DFT results

| Formula | Space group | System | Method | Remark | Volume [Å³/atom] | experiment |
|---|---|---|---|---|---|---|
| Hf1 O8 Si1 Ti2 | Pm, #6 | +3% uniaxial strain along [010] | DFT (LDA) | - | 10.1 | - |
| PtPdSi2 | Pmn21 | - | DFT (LDA) | - | 14.5 | - |
| Co1 Hf1 Si1 | F-43m, #216 | -1.5% biaxial strain in the (110) plane | PET-OMat-S (machine-learned potential) | - | 15.9 | - |
| B2 La3 N3 Ni2 | I4/mmm, #139 | -2.4% biaxial strain in the (001) plane | DFT-PBEsol | - | 13.4 | unstrained B2 La3 N3 Ni2 (I4/mmm): volume = 14.38 Å³/atom (diffraction) |
| F2 Nb1 Te1 | P4/mmm, #123 | +2.4% biaxial strain in the (001) plane | DFT-r2SCAN | - | 23.4 | - |
| Ge1 Si2 | P-3m1, #164 | - | DFT-PBE | - | 21.4 | - |
| In2 O3 | Pnma, #62 | - | SevenNet-l3i5 (machine-learned potential) | - | 12.7 | In2 O3 (R-3c): volume = 12.61 Å³/atom (diffraction) |
| Cu3 Mg1 Pd1 V3 | P4mm, #99 | -1.2% biaxial strain in the (001) plane | DFT-PBEsol | - | 13.1 | - |
| F4 Pb1 Zn1 | Cmmm, #65 | - | DFT (LDA) | - | 14.9 | - |
| Be4 Ti1 V1 | F-43m, #216 | +2.4% biaxial strain in the (110) plane | CHGNet 0.3.0 (machine-learned potential) | - | 10.6 | - |
| wurtzite CdS | P63mc | - | PBE+D3 | - | 25.3 | volume = 25.12 Å³/atom (diffraction) |
| C1 Fe1 V1 | P3m1, #156 | - | DFT-PBEsol | - | 9.8 | - |
| antiperovskite Ca3PbO | Pm-3m | +1% uniaxial strain along [110] | AM05 | - | 22.6 | unstrained Ca3PbO (Pm-3m): volume = 22.77 Å³/atom (diffraction) |
| C12 Hg1 Li1 | P6/mmm, #191 | - | GFN1-xTB (tight binding) | - | 12.4 | - |
| Fe1 O18 Pb2 Ta6 | Cm, #8 | - | PBE+U | - | 14.2 | - |
| Ba1 Ge3 O9 Sn1 | P-6c2, #188 | +2.4% biaxial strain in the (10-10) plane | MACE-MPA-0 (machine-learned potential) | - | 16.2 | unstrained Ba1 Ge3 O9 Sn1 (P-6c2): volume = 15.04 Å³/atom (diffraction) |
| Ir1 Pt1 W6 | P4/mmm, #123 | - | BLYP | - | 16.4 | - |
| Ag2 Au1 Zn1 | Pmm2, #25 | - | DFT-PBE | - | 17.1 | - |
| Hf1 Os1 Si1 | P-62m, #189 | +2.4% uniaxial strain along [11-20] | DFT-PBEsol | - | 15.6 | - |
| Ge3 Se1 Te2 | C2/m, #12 | at 2 GPa | DFT-r2SCAN | - | 24.3 | - |
| Mo1 P1 | P6_3/mmc, #194 | - | rev-vdW-DF2 | - | 14.4 | Mo1 P1 (P-6m2): volume = 14.35 Å³/atom (diffraction) |
| Ge2 Si2 Ti1 Zr1 | C2, #5 | - | DFT-PBEsol | - | 15.9 | - |
| Nb1 Se8 Ti1 V2 | Cmm2, #35 | - | DFT-PBEsol | - | 21.2 | - |
| Ba1 F6 Sn1 | R-3, #148 | - | MACE-MPA-0 (machine-learned potential) | doubtful | 24.7 | - |